First-principles data

Q: What does HSE (33% exact exchange) defect and phase energies with PBEsol corrections in mass action give for GaAs doped to 10^16.4 cm⁻³ with carbon and heat-treated at 400 °C following growth at 600 °C in 10^−1 bar of hydrogen with the anion chemical potential a fraction 0.2 of the way from the anion-poor to the anion-rich limit?
A: The log10 of the solubility per cm³ is 10.41 and the supersaturation is 1.18 eV.

Q: What does our DFT code (PBEsol) give for a heavily arsenic-doped silicon layer (4×10²⁰ cm⁻³, starting thickness 35 nm) on boron-doped material (1×10¹⁷ cm⁻³) after a 0.5 s hold at 1100 °C?
A: The drive-in is 5.36 nm, the sheet resistance is 212 Ω/sq, the slope at the junction is 0.480 nm/decade and the active dopant at the surface is 14.3 10¹⁹ cm⁻³.

Q: What does r2SCAN give for the magnesium rhodium palladium phosphide Mg<sub>4</sub>Rh<sub>4</sub>Pd<sub>3</sub>P<sub>6</sub> [Pm-3n]?
A: The density is 6.77 g/cm³, the energy above competing phases is 58 meV/atom, the cohesive energy is 4.32 eV/atom and the states at Fermi level is 0.42 per eV per atom.

Q: What does r2SCAN give for ScGeSbO<sub>6</sub> [P-31c]?
A: The computed least direct gap is 4.34 eV.

Q: What does r2SCAN give for Ruddlesden–Popper K<sub>2</sub>SrTa<sub>2</sub>O<sub>7</sub>?
A: The energy of formation is -3.01 eV/atom.

Q: What does r2SCAN+rVV10 give for the (100) surface of TiVTc2 [Fm-3m]?
A: The surface energy is 3.70 J/m2.

Task: estimate the r2SCAN result for MgNiSn [Pnma].
Answer: volume 18.5 Å³/atom

Q: What does r2SCAN+rVV10 give for the cesium lutetium selenide CsLuSe<sub>2</sub> [P6<sub>3</sub>/mmc]?
A: The net moment is 0.00 μB/atom.

Q: What does r2SCAN+rVV10 give for the (001) surface of UB2O6 [C2/c]?
A: The ionization energy is 8.29 eV.

Task: estimate the r2SCAN+rVV10 result for a (001)-oriented surface of GaOBr [Pmmn].
Answer: semilocal ionisation energy 7.02 eV and semilocal electron affinity 3.91 eV

Q: What does r2SCAN+rVV10 give for a (10-11)-oriented surface of silver cobalt sulfide AgCoS<sub>2</sub> [R3m] (no spin)?
A: The surface energy is 0.89 J/m2.

Task: estimate the r2SCAN result for Ba2 Cu3 Dy1 O6 [P4/mmm].
Answer: energy of formation -2.14 eV/atom

Task: estimate the r2SCAN result for CaPd3 [Pm-3m].
Answer: energy of formation -0.52 eV/atom

Task: estimate the r2SCAN+rVV10 result for the rubidium tantalum tin antimonide RbTa<sub>3</sub>SnSb<sub>4</sub> [P6/mmm].
Answer: density 7.86 g/cm³, energy above competing phases 26 meV/atom, cohesive energy 4.76 eV/atom and states at Fermi level 0.22 per eV per atom

Q: What does r2SCAN give for Zn3(AsO4)2 [R-3m]?
A: The volume is 10.8 Å³/atom.
Measurements on Zn3(AsO4)2 (P21/c) find a volume of 11.87 Å³/atom (diffraction).

Task: estimate the r2SCAN+rVV10 result for a (0001)-oriented surface of La-Y-Rh compound La<sub>2</sub>YRh<sub>2</sub> [R-3].
Answer: surface energy 1.11 J/m2

Task: estimate the r2SCAN result for a native O interstitial (O<sub>i</sub>) in delafossite YCuO<sub>2</sub> [R-3m].
Answer: binding energy of one added O atom 0.86 eV, volume that one added O atom takes up 2.1 Å³, change of the cell's net moment with one O atom added 2 μB and size of the change of volume on adding one O atom 2.1 Å³

Q: What does PET-MAD, on structures that it relaxed and DFT didn't give for the (10-12) surface of ThRhP [P63/mmc] (remark: on (10−12), nearest to Rh and Th)?
A: The barrier to splitting gaseous CH4 by a learned potential, which relaxed the structures is 0.73 eV and the transition-state energy for splitting CH4 by a learned potential, which relaxed the structures is 0.73 eV.

Q: What does r2SCAN+rVV10 give for a (10-14)-oriented surface of rubidium yttrium oxide RbYO<sub>2</sub> [R-3m]?
A: The semilocal ionisation energy is 4.09 eV and the semilocal electron affinity is -0.02 eV.

Task: estimate the PBE result for the Ac-Ir-Cu compound AcIr<sub>3</sub>Cu<sub>2</sub> [P6/mmm].
Answer: energy of formation -0.29 eV/atom

Task: estimate the r2SCAN result for a neutral Se vacancy defect (v<sub>Se</sub>) in yttrium copper selenide YCuSe<sub>2</sub> [P3m1] (Se-rich).
Answer: defect formation energy 3.45 eV

Q: What does r2SCAN+U give for the barium iron oxide BaFeO<sub>3</sub> [P-3m1]?
A: The volume is 14.1 Å³/atom.
Measurements on BaFeO3 (R3m) find a volume of 13.08 Å³/atom (293 K, diffraction).

Task: estimate the diode avalanche simulation with ionisation coefficients from HSE06-matched PBE bands and PBE phonons result for a 0.85 µm, 1×10¹⁵ cm⁻³ doped In<sub>2</sub>AsP layer.
Answer: breakdown voltage 32.5 V

Q: What does r2SCAN+rVV10 give for NaRh2ZnAs [I4/mmm]?
A: The energy of formation is -0.51 eV/atom.

Q: What does r2SCAN+rVV10 give for YSbSe [I4/mmm]?
A: The energy of formation is -1.54 eV/atom.

Q: What does HSE (33% exact exchange) defect energies with mass action give for CuGaSe2, doped with 10^19 cm⁻³ Mg, grown at 950 °C with anion share 1 and copper share 0.27 (remark: a lower limit)?
A: The log10 of the solubility per cm³ is 21.50.

Task: estimate the HSE06 result for CsAlSiO<sub>4</sub> [P31c].
Answer: computed band gap 6.46 eV

Task: estimate the VASP (PBEsol with hybrid band edges) result for SnS co-doped with 10^19.46 cm⁻³ K and 10^19.4 cm⁻³ Pb and grown at 350 °C with an anion share of 1.
Answer: log10 of the holes per cm³ 19.46, acceptor level 0.00140 eV, log10 of the compensating charge per cm³ 13.12, log10 of the solubility per cm³ 18.98 and supersaturation 0.123 eV

Q: What does r2SCAN (on a learned potential's structures, which DFT didn't relax again where its forces were small, with any size correction from that potential's own relaxations) give for CuMo3S4 [P-1] (ion: Cu, by: vacancy, directions: 3)?
A: The migration barrier for Cu by vacancies in all three directions is 0.45 eV.

Task: estimate the r2SCAN+rVV10 result for the (001) surface of Hg2P2Se6 [C2/c].
Answer: semilocal electron affinity 4.46 eV and semilocal ionisation energy 5.91 eV

Task: estimate the r2SCAN result for a (110)-oriented surface of tungsten oxide WO<sub>3</sub> [P4/nmm] (another cut) (remark: may be polar).
Answer: surface energy 1.78 J/m2

Q: What does r2SCAN give for a (0001)-oriented surface of thulium copper germanide TmCuGe [P6<sub>3</sub>mc]?
A: The adsorption energy of whole CH4 in r2SCAN is -0.08 eV.